First-principles data

Within r²SCAN, Li₂PbO₂ [#12] is found to have an average volume per atom of 14.2 A^3/atom.
Li₂CdSiO₄ [#31] was studied in GGA-PBE, where its enthalpy of formation equals -2.19 eV atom⁻¹.
PbF₄ [#88] was studied in GGA-PBE, where its average volume per atom equals 14.2 A^3/atom. Measurements on PbF4 (I4/mmm) find a volume of 14.48 Å³/atom (diffraction).
Ni₃In₂ [#166] was studied in the RPA on formation and cohesion (on PBEsol's orbitals) (remark: from fcc In), where its compound formation energy from RPA total energies equals -0.16 eV atom⁻¹.
Within r2SCAN+D4, BiHg₃Se₄Cl [#186] is found to have an average volume per atom of 28.0 A^3/atom.
Within r²SCAN, RaBa₂Sb₂ [#164] (temperature: 300, doping: 20) is found to have an n-type Fermi surface complexity factor Nv*K* at 10²⁰ cm⁻³ and 300 K of 1.7, a thermoelectric power factor (PF) anisotropy ratio, best/worst axis, with electron doping optimized for the best axis (T = 300 K) of 1.1, a Nv*K* for holes (p = 10²⁰ cm⁻³, T = 300 K) of 1.3 and a peak σS² along the most favourable axis relative to σS² along the least favourable axis at equal p-type doping (300 K) of 9.0.
NaAl(CO3)(OH)2 [Imma] was studied in HSE, where its computed band gap equals 7.17 eV.
Within r2SCAN+rVV10, Cs2HfCl6 [Fm-3m] is found to have a total magnetic moment per atom of 0.00 μB per atom.
Within GGA-PBE, chalcopyrite CuGaS₂ [#122] is found to have an average volume per atom of 19.2 A^3/atom. In experiments on it, the volume is 18.75 Å³/atom (diffraction).
Within r2SCAN+U+rVV10, Mg₄Ni₃O₈ [#139] is found to have a ρ of 4.68 g/cm³ and a decomposition energy (negative if stable) of -10 meV per atom.
Fr5I3BrCl [R3m] was studied in r2SCAN+rVV10, where its average volume per atom equals 45.1 A^3/atom.
KTl₂Cl₆ [#227] was studied in r2SCAN+rVV10, where its ρ equals 3.30 g/cm³, its decomposition energy (negative if stable) equals 178 meV per atom, its atomisation energy per atom equals 2.60 eV atom⁻¹ and its DOS at the Fermi level equals 0.07 per eV per atom.
Within r²SCAN, Ca₄Gd₃At₁₇ [#8] (remark: the magnetic order is undecided) is found to have a total magnetic moment per atom of 0.88 μB per atom.
Within r²SCAN, GdFeSi₂ [#63] is found to have a computed band gap of 0.00 eV.
RbPaSe₃ [#194] was studied in r2SCAN+rVV10, where its average volume per atom equals 34.2 A^3/atom.
The (111) surface of YRu2 [Fd-3m] was studied in r²SCAN, where its E_surf equals 1.93 J/m^2.